Calculated properties

Ag2S3 (space group Fdd2, no. 43) was studied in PET-MAD-S 1.6 (machine-learned potential), where its atomic volume equals 23.4 Å³/atom. Within r²SCAN+D3(BJ), S2Se4Sn2Ti (space group C2/m, no. 12) is found to have an atomic volume of 24.0 Å³/atom. C4N7PZn4 (space group P1, no. 1) was studied in HSE06 hybrid DFT, where its atomic volume equals 14.6 Å³/atom. Within r2SCAN meta-GGA, Mg2PtS4 (space group Imma, no. 74) is found to have an atomic volume of 19.9 Å³/atom. Within DFT (PBEsol), Ge4Hf3Ni2 (space group C2/m, no. 12) is found to have an atomic volume of 15.8 Å³/atom. Mo8Ta3W (space group Immm, no. 71) was studied in PET-OMat-S (machine-learned potential), where its atomic volume equals 16.3 Å³/atom. Au7Ge2In (space group I4/mmm, no. 139) was studied in DFT (PBEsol), where its atomic volume equals 18.5 Å³/atom. Within MACE-MPA-0 (machine-learned potential), CaNRhSi (space group P4/nmm, no. 129) is found to have an atomic volume of 15.7 Å³/atom. Within DFT (PBEsol), Hf3Co2Cu (space group P4/mmm) is found to have an atomic volume of 15.5 Å³/atom. Within DFT (PBEsol), AuAgGe4P4 (space group P2/c) is found to have an atomic volume of 18.9 Å³/atom. As4Ga5N (space group Imm2, no. 44) was studied in r2SCAN meta-GGA, where its atomic volume equals 20.0 Å³/atom. PdPtGe (space group P3m1) was studied in r2SCAN meta-GGA, where its atomic volume equals 16.2 Å³/atom. Within SevenNet-l3i5 (machine-learned potential), PdPtZr2 (space group Pmn21, no. 31) is found to have an atomic volume of 19.3 Å³/atom. BiF3 (space group P-3c1, no. 165) was studied in r2SCAN meta-GGA, where its atomic volume equals 12.8 Å³/atom. In experiments on BiF3 (Fm-3m), the volume is 12.09 Å³/atom (295 K, diffraction). CsRb2TaS2Se2 (space group Fmm2) was studied in r2SCAN meta-GGA, where its atomic volume equals 36.3 Å³/atom. Al2O3 (space group C2/c, no. 15) was studied in r²SCAN+D3(BJ)-ATM, where its atomic volume equals 11.5 Å³/atom. Experiment gives Al2O3 (R-3c) a volume of 8.47 Å³/atom (diffraction).